First-principles data

We ran r2SCAN on CuGaSnTe<sub>4</sub> (I-4, #82) and found that its conduction-band effective mass is 0.40 mₑ. When SrGaTaS<sub>5</sub> (C2/c, #15) is calculated with r2SCAN, the conduction-band effective mass is 0.22 mₑ. We ran r²SCAN0 on MgZnO2 (P4/nmm) (at 2 GPa) and found that its calculated minimum direct energy gap is 6.071 eV. In the lab, MgZnO2 (alloy, P63mc) shows a band gap of 4.5 eV (film). We ran HSE06 on BaAuZnIn (R3m) and found that its DOS near E<sub>F</sub> (about ±0.2 eV) is 0.679 states/eV per atom and its mean Fermi velocity ⟨v<sub>F</sub>⟩ is 4.258 10⁵ m/s. We ran r²SCAN+D3(BJ) on PbCl<sub>4</sub> (I-42m, #121) (at 6 GPa) and found that its lowest zone-centre optic mode frequency (negative when imaginary) is 61.95 1/cm. We ran HSE06+D3 on SeP<sub>2</sub>O<sub>6</sub>F<sub>2</sub> (P-3, #147) (remark: without LO-TO splitting) and found that its ω<sub>max</sub>(Γ) is 1090 1/cm. We ran r²SCAN-L on NbCo2Ni (P4/mmm) and found that its magnetic moment per atom is 0.2 μB/atom. When MgZrAg (P4/nmm, #129) is calculated with PET-OMat-S (machine-learned potential), the arithmetic mean of the Voigt and Reuss shear moduli is 32.59 GPa, the polycrystalline Young's modulus (Hill) is 83.69 GPa, the elastic tensor component C<sub>11</sub> is 106.8 GPa, the elastic tensor component C<sub>12</sub> is 35.41 GPa, the elastic tensor component C<sub>13</sub> is 53.26 GPa and the elastic tensor component C<sub>33</sub> is 83.52 GPa. When AgSbF<sub>6</sub> (R-3, #148) is calculated with HISS, the average volume per atom is 20 Å3/atom. Experimentally, AgSbF6 (Ia-3) has a volume of 14.70 Å³/atom (diffraction). We ran PBEsol on YRu2Zn2C (P4/mmm) and found that its average volume per atom is 15 Å3/atom. When TiGeSi<sub>2</sub>O<sub>8</sub> (Immm, #71) is calculated with r²SCAN+D3(BJ), the lowest zone-centre optic mode frequency (negative when imaginary) is 129.7 1/cm, the average high-frequency dielectric constant is 4.363 and the long-wavelength index of refraction (isotropic average) is 2.089. When CuLi (Pm-3m) is calculated with MS2 (remark: doubtful), the mean Fermi velocity ⟨v<sub>F</sub>⟩ is 9.270 10⁵ m/s.